{"formula": "delta-TiH2", "xc": "DFT (PBE)", "density of states within about 0.2 eV of the Fermi energy [states/eV per atom]": 0.584, "Fermi velocity averaged over the Fermi surface [10⁵ m/s]": 1.896}
{"formula": "HfGeN2", "sg": "P-6m2, #187", "xc": "DFT (LDA)", "remark": "doubtful", "density of states within about 0.2 eV of the Fermi energy [states/eV per atom]": 0.246, "Fermi velocity averaged over the Fermi surface [10⁵ m/s]": 2.380}
{"formula": "MgCNi3", "sg": "Pm-3m, #221", "case": "-2.4% (001) biaxial strain", "xc": "revPBE", "density of states within about 0.2 eV of the Fermi energy [states/eV per atom]": 0.885, "strain energy [meV atom⁻¹]": 13.52, "average in-plane normal stress (+ tensile, − compressive) [GPa]": -8.871}
{"formula": "Ta3InC (tantalum indium carbide)", "sg": "Pm-3m, #221", "xc": "WC", "density of states within about 0.2 eV of the Fermi energy [states/eV per atom]": 1.351}
{"formula": "alpha-Ti", "sg": "P63/mmc, #194", "case": "+1.6% (0001) biaxial strain", "measured": "unstrained Ti (P63/mmc): plasma energy = 2.52 eV (Drude fit by eye to infrared optical constants)", "xc": "DFT (PBEsol)", "density of states within about 0.2 eV of the Fermi energy [states/eV per atom]": 1.077, "Fermi velocity averaged over the Fermi surface [10⁵ m/s]": 2.714, "ħω_p (directional average) [eV]": 3.962, "ωp (basal plane) [eV]": 4.019, "Drude plasma frequency for light polarized along c [eV]": 3.847, "orientation-averaged ρλ product [10⁻¹⁶ Ω m²]": 11.41}
{"formula": "LaZn intermetallic", "sg": "Pm-3m, #221", "xc": "DFT (PBEsol)", "density of states within about 0.2 eV of the Fermi energy [states/eV per atom]": 1.015, "Fermi velocity averaged over the Fermi surface [10⁵ m/s]": 4.260, "ħω_p (directional average) [eV]": 5.076, "orientation-averaged ρλ product [10⁻¹⁶ Ω m²]": 10.67}
{"formula": "face-centered cubic Au", "case": "1.5 GPa", "xc": "MS2", "density of states within about 0.2 eV of the Fermi energy [states/eV per atom]": 0.279, "Fermi velocity averaged over the Fermi surface [10⁵ m/s]": 13.56}
{"formula": "D022 TiAl3", "xc": "DFT (LDA)", "density of states within about 0.2 eV of the Fermi energy [states/eV per atom]": 0.435, "Fermi velocity averaged over the Fermi surface [10⁵ m/s]": 4.586}
{"formula": "AuAgLi2 intermetallic", "sg": "Fm-3m, #225", "case": "constrained to the AuAgZn2 lattice", "xc": "DFT (PBEsol)", "density of states within about 0.2 eV of the Fermi energy [states/eV per atom]": 0.267, "Fermi velocity averaged over the Fermi surface [10⁵ m/s]": 9.695, "isotropic shear modulus μ (Hill approximation) [GPa]": 11.89, "aggregate Young's modulus Y (VRH) [GPa]": 32.97, "stiffness matrix element C11 [GPa]": 49.04, "stiffness matrix element C12 [GPa]": 48.11}
{"formula": "WSi2C3", "sg": "P3m1, #156", "xc": "DFT (PBEsol)", "density of states within about 0.2 eV of the Fermi energy [states/eV per atom]": 0.262, "ħω_p (directional average) [eV]": 2.848, "ωp (basal plane) [eV]": 3.235, "Drude plasma frequency for light polarized along c [eV]": 1.843, "orientation-averaged ρλ product [10⁻¹⁶ Ω m²]": 23.11, "basal-plane ρλ [10⁻¹⁶ Ω m²]": 18.13}
{"formula": "Cs2NaVCl6 (cesium sodium vanadium chloride)", "sg": "Fm-3m, #225", "xc": "DFT (LDA)", "density of states within about 0.2 eV of the Fermi energy [states/eV per atom]": 0.706, "spin polarization P close to the Fermi level [%]": 100, "largest single-site spin moment (m_max) [μB]": 1.733}
{"formula": "K2CuBr4 (potassium copper bromide)", "sg": "P4/mmm, #123", "xc": "DFT (PBEsol)", "remark": "doubtful", "density of states within about 0.2 eV of the Fermi energy [states/eV per atom]": 0.362, "largest single-site spin moment (m_max) [μB]": 0.241, "Poisson's ratio νH in the Hill approximation": 0.248}
{"formula": "BaZn", "sg": "Pm-3m", "xc": "DFT (PBEsol)", "density of states within about 0.2 eV of the Fermi energy [states/eV per atom]": 0.727, "Fermi velocity averaged over the Fermi surface [10⁵ m/s]": 6.349, "ħω_p (directional average) [eV]": 5.075, "orientation-averaged ρλ product [10⁻¹⁶ Ω m²]": 12.94}
{"formula": "Ti2NbCN2", "sg": "I4mm, #107", "xc": "DFT (r2SCAN)", "density of states within about 0.2 eV of the Fermi energy [states/eV per atom]": 0.316, "ħω_p (directional average) [eV]": 6.716, "ωp (basal plane) [eV]": 7.816, "Drude plasma frequency for light polarized along c [eV]": 3.623, "orientation-averaged ρλ product [10⁻¹⁶ Ω m²]": 8.277, "basal-plane ρλ [10⁻¹⁶ Ω m²]": 6.339}
{"formula": "CsHgBr3 (cesium mercury bromide)", "sg": "Pm-3m, #221", "xc": "PW91", "remark": "doubtful", "density of states within about 0.2 eV of the Fermi energy [states/eV per atom]": 0.107}
{"formula": "Na2Zn intermetallic", "sg": "I4/mcm, #140", "xc": "DFT (r2SCAN)", "density of states within about 0.2 eV of the Fermi energy [states/eV per atom]": 0.348, "ħω_p (directional average) [eV]": 5.017, "ωp (basal plane) [eV]": 4.038, "Drude plasma frequency for light polarized along c [eV]": 6.550, "orientation-averaged ρλ product [10⁻¹⁶ Ω m²]": 16.43, "basal-plane ρλ [10⁻¹⁶ Ω m²]": 25.62}
{"formula": "fluorite-type ScH2", "sg": "Fm-3m", "xc": "DFT (PBEsol)", "density of states within about 0.2 eV of the Fermi energy [states/eV per atom]": 0.234, "Fermi velocity averaged over the Fermi surface [10⁵ m/s]": 5.661, "isotropic shear modulus μ (Hill approximation) [GPa]": 66.71, "aggregate Young's modulus Y (VRH) [GPa]": 164.6, "stiffness matrix element C11 [GPa]": 167.9, "stiffness matrix element C12 [GPa]": 70.76}
{"formula": "PdTe2 (palladium telluride)", "sg": "P-3m1, #164", "xc": "revPBE", "density of states within about 0.2 eV of the Fermi energy [states/eV per atom]": 0.505, "Fermi velocity averaged over the Fermi surface [10⁵ m/s]": 6.226}
{"formula": "maldonite (Au2Bi)", "case": "6 GPa", "xc": "DFT (LDA)", "density of states within about 0.2 eV of the Fermi energy [states/eV per atom]": 0.218}
{"formula": "TaMo2 intermetallic", "sg": "P-3m1, #164", "case": "constrained to the WMo2 lattice", "xc": "DFT (PBE)", "density of states within about 0.2 eV of the Fermi energy [states/eV per atom]": 0.496, "Fermi velocity averaged over the Fermi surface [10⁵ m/s]": 7.633}
{"formula": "TiMo intermetallic", "sg": "Pm-3m, #221", "xc": "DFT (LDA)", "density of states within about 0.2 eV of the Fermi energy [states/eV per atom]": 1.603, "Fermi velocity averaged over the Fermi surface [10⁵ m/s]": 4.440}
{"formula": "Hf2Au intermetallic", "sg": "I4/mmm, #139", "case": "+2.4% (001) biaxial strain", "xc": "PBE+rVV10L", "density of states within about 0.2 eV of the Fermi energy [states/eV per atom]": 0.441, "Fermi velocity averaged over the Fermi surface [10⁵ m/s]": 4.074, "strain energy [meV atom⁻¹]": 9.758, "average in-plane normal stress (+ tensile, − compressive) [GPa]": 3.135}
{"formula": "Ag3Rh intermetallic", "sg": "P-6m2, #187", "xc": "DFT (r2SCAN)", "density of states within about 0.2 eV of the Fermi energy [states/eV per atom]": 0.620, "Fermi velocity averaged over the Fermi surface [10⁵ m/s]": 5.390}
{"formula": "LiTiO2 (lithium titanium oxide)", "sg": "I41/amd, #141", "xc": "DFT (PBE)", "density of states within about 0.2 eV of the Fermi energy [states/eV per atom]": 0.325}